First-principles data

DFT-PBEsol predicts that tetragonal Co$_2$Ni$_3$Si$_{10}$ in I4/mmm (-0.75% biaxial strain in the (001) plane) has a lattice constant a of 3.747 Å, a lattice constant c of 26.94 Å, a density of 5.046 g/cm³, a mean distance to the nearest neighbour of 2.295 Å, a shortest distance from Si to its first shell of neighbours of 2.285 Å and a longest distance from Si to its first shell of neighbours of 2.731 Å.

DFT-PBEsol predicts that tetragonal YTaO$_4$ (yttrium tantalate) in P-4m2 (at 12 GPa) has a change in volume of -5.379 %.

DFT (r2SCAN) gives tetragonal Hf$_2$MnCo in P4/mmm (P4/mmm order with 33% unlike pairs) a calculated band gap of 0.00 eV.

DFT-PBE predicts that MnAl2Te4 in Fmm2 (-1.6% biaxial strain in the (001) plane) has a calculated band gap of 0.41 eV.

DFT-PBEsol predicts that tetragonal BaPbNb$_2$O$_6$ in P4/mmm (on the lattice of BaPbTi2O6) has a calculated band gap of 0.00 eV.

Experiment gives GeO2 (P42/mnm) a volume of 9.20 Å³/atom (diffraction). PET-OMat-S (machine-learned potential) gives orthorhombic GeO$_2$ (germanium oxide) in C222$_1$ a volume of 16.9 Å³/atom.

DFT-PBEsol gives CdZnS2 in Pm (+1.5% biaxial strain in the (001) plane) a longest distance from Cd to its first shell of neighbours of 2.540 Å and a strain normal to the (001) plane of -1.157 %.

DFT-PBEsol predicts that cubic MgZn$_3$S$_4$ in Pm-3m (at 2.5 GPa) has a volume of 15.8 Å³/atom.